DFT results

compound	space group	method	result	experiment
In2Ga3As3S3	Pmm2	HSE	calculated Eg^dir 1.63 eV; calculated band gap in the presence of spin-orbit coupling 1.60 eV; density 4.55 g/cm^3; ΔE vs. competing phases 27 meV/atom	-
Li2ZnSnSe4	I-4	HSE	calculated Eg^dir 2.56 eV	Li2ZnSnSe4 (Pc): band gap = 2.0 eV (powder, diffuse reflectance)
Sr2Hf3O8	C2/m	r²SCAN	calculated Eg^dir 5.07 eV; calculated band gap in the presence of spin-orbit coupling 4.85 eV	-
Sr6SnO8	Fm-3m, No. 225	HSE	calculated Eg^dir 4.05 eV	-
Sc2ZrO5	Pnma	HSE	calculated Eg^dir 4.40 eV	-
Ba2InNbO6	Fm-3m	HSE	calculated Eg^dir 5.17 eV; calculated band gap in the presence of spin-orbit coupling 5.12 eV	-
rubidium tetratitanate (Rb2Ti4O9)	C2/m, No. 12	r²SCANh	calculated Eg^dir 4.59 eV; calculated band gap in the presence of spin-orbit coupling 4.51 eV; density 4.04 g/cm^3; ΔE vs. competing phases -8 meV/atom	-
Cu2Al2TeS3	C2, No. 5	HSE	calculated Eg^dir 2.44 eV; density 4.06 g/cm^3; ΔE vs. competing phases 43 meV/atom	-
AgGaTe2	I-42d	r²SCANh	calculated Eg^dir 1.29 eV; calculated band gap in the presence of spin-orbit coupling 1.09 eV; density 5.88 g/cm^3; ΔE vs. competing phases -48 meV/atom	band gap = 1.32 eV (chalcopyrite, direct), band gap = 1.32 eV, density = 6.08 g/cm³ (chalcopyrite, 298 K)
SrCu2O2	I41/amd	r²SCANh	calculated Eg^dir 2.91 eV; calculated band gap in the presence of spin-orbit coupling 2.87 eV; density 5.63 g/cm^3; ΔE vs. competing phases 18 meV/atom	band gap = 3.3 eV (298 K), optical gap = 3.3 eV (tetragonal, direct, approximate), density = 5.51 g/cm³ (single crystal, direct density measurement)
Cd2GeSe4	I-42m, No. 121	HSE	calculated Eg^dir 2.37 eV; calculated band gap in the presence of spin-orbit coupling 2.23 eV; density 5.01 g/cm^3; ΔE vs. competing phases 11 meV/atom	-
PtSbP	Pbca, No. 61	HSE06+D3	calculated Eg^dir 1.03 eV; density 10.43 g/cm^3	-
Ruddlesden–Popper K2SrTa2O7	-	HSE	calculated Eg^dir 4.13 eV; density 6.15 g/cm^3; ΔE vs. competing phases -43 meV/atom	-
Tl2CdSnTe4	I-42m, No. 121	HSEsol	calculated Eg^dir 0.81 eV; calculated band gap in the presence of spin-orbit coupling 0.58 eV; density 7.50 g/cm^3; ΔE vs. competing phases -18 meV/atom	-
monoclinic silver orthovanadate	-	HSE	calculated Eg^dir 2.42 eV	-
zinc-blende GeSi	F-43m	HSE	calculated Eg^dir 2.50 eV; density 3.91 g/cm^3; ΔE vs. competing phases 18 meV/atom	-